Simulation summary

With the Hubbard-I limit (on PBEsol, with multiplets scaled to measurement), we obtain for TlYbZnCl7 (P-1) a f-ion oxidation state (Hubbard-I) of 3 and an energy to transfer an electron from the valence band to the f shell (Hubbard-I) of 2.5 eV.